DFT results

compound; space group; system; theory; remark; result; observed
Nb3TaAsP3; Cm, monoclinic; under biaxial strain of -1.5% in the (001) plane; PET-MAD-S 1.6 (machine-learned potential); -; "energy relative to the unstrained cell 7.022 meV/atom; mean in-plane stress, positive in tension -4.557 GPa"; -
NiIr2PtGe4; Pm, monoclinic; -; DFT (PBEsol); -; energy of formation -0.4 eV per atom; -
La4PTe2S; P2/m; -; DFT (PBEsol); without LO-TO splitting; top optical phonon 270 cm⁻¹; -
AlRu5Ti4; P4/mmm, tetragonal; +1.2% [100] uniaxial strain; SevenNet-l3i5 (machine-learned potential); -; volume 15 Å³ per atom; -
Hf2GeSiO8; I-4, tetragonal; -; DFT (PBEsol); -; calculated band gap 4.5 eV; -
Zn3Pb4Se7; R3m, rhombohedral; pressure: 2 GPa; DFT (PBEsol); -; change in volume -2.961 %; -
NbWTiC3; P3m1, trigonal; -; HSE06 hybrid DFT; doubtful: it includes the strain energy of another functional's geometry; energy of formation -0.5 eV per atom; -
AuCrSe4; P2/m, monoclinic; spin-parallel state; r2SCAN meta-GGA; -; net moment 0.5 μB per atom; -
SrMg2PbTe4; P2/m; -; HSE12s; -; calculated band gap 1.2 eV; -
Sc2NiIn8; P4/mmm; -; DFT (PBEsol); -; "elastic constant C33 122.1 GPa; elastic constant C44 25.08 GPa; Poisson's ratio (Hill average) 0.311; longitudinal speed of sound in a polycrystal 3.884 km/s; transverse speed of sound in a polycrystal 2.034 km/s; elastic Debye temperature 244.8 K"; -
CdPb3Se4; Amm2, orthorhombic; pressure: 1 GPa; r2SCAN+rVV10; -; "lattice constant a 8.661 Å; lattice constant b 4.128 Å; lattice constant c 11.98 Å; density 8.141 g/cm³; mean distance to the nearest neighbour 2.800 Å; shortest distance from Se to its first shell of neighbours 2.668 Å"; -
Cd4Sb2Te; I4/mmm, tetragonal; -; HSE06 hybrid DFT; -; volume 33 Å³ per atom; -
CdTe2O5; C2/c, monoclinic; -; MS1; doubtful; hole mass (harmonic mean over directions) 3.384 m_e; -
Ir8Fe3; C2/m, monoclinic; -; MACE-MPA-0 (machine-learned potential); without LO-TO splitting; top optical phonon 204 cm⁻¹; -
ZrHfSi2O8; Cm, monoclinic; -; DFT (PBEsol); -; mean electron mass 1.98 electron masses; -
rock-salt CdO; -; -; rev-vdW-DF2; -; density of states within about 0.4 eV of the Fermi level 0.330 states/eV per atom; -
YGe2TaO8; I-4m2, tetragonal; +3% [001] uniaxial strain; LAK; -; mean electron mass 1.75 electron masses; -
ZrHf3S5Se3; P3m1, trigonal; -; TM; doubtful: the gap is so narrow that the bands may be inverted; hole mass (harmonic mean over directions) 0.266 m_e; -
CuCd6; R-3, rhombohedral; with the lattice vectors of Ag6Cu; DFT (PBEsol); -; bulk modulus 173 GPa; -
MnCo3; P63/mmc; +1% biaxial strain in the (0001) plane; MEAM (force field); -; volume 11 Å³ per atom; -
TiTa2Si2; P4/mbm; -; LAK; -; density of states within about 0.2 eV of the Fermi level 0.238 states/eV per atom; -
Pb2HgSnS4; Pmm2; -; DFT-LDA; doubtful: it includes the strain energy of another functional's geometry; energy of formation -0.4 eV per atom; -
TaHfGe; P4/nmm, tetragonal; -; HSE06 hybrid DFT; -; calculated band gap 0.0 eV; -
Rh3W; Pm-3m, cubic; -; DFT (PBEsol); -; volume 14 Å³ per atom; Rh3W (P63/mmc): volume = 14.00 Å³/atom (diffraction)
NaYSn2O6; P4/mmm; on the lattice of NaLaSn2O6; r2SCAN meta-GGA; -; mean electron mass 0.24 electron masses; -
CoCrRhSe4; Cm; spins up-up-down; HSE06 hybrid DFT; -; calculated band gap 0.0 eV; -
Hg2Mg3S3Te2; I-4m2, tetragonal; -; MS2; -; mean electron mass 0.14 electron masses; -
AgGaCl3Br; P1; -; r2SCAN meta-GGA; -; volume 30 Å³ per atom; -
ZrNiAs; Cmcm; -0.8% biaxial strain in the (001) plane; PBEsol+DMFT; -; "largest lasting moment of a d shell in the paramagnet 0.066 μB; largest instantaneous moment of a d shell 1.042 μB; mass enhancement of the quasiparticles 1.105"; -
ZnPb2MgTe4; Pmm2, orthorhombic; -; B3LYP; -; calculated band gap 1.5 eV; -
ZrHfC2; P3m1, trigonal; -; SOGGA; -; "density of states within about 0.4 eV of the Fermi level 0.169 states/eV per atom; energy relative to the P63/mmc order 8.218 meV/atom"; -
Ba2RuCdN; P4/mmm; -; r2SCAN+SOC; -; energy of formation -0.4 eV per atom; -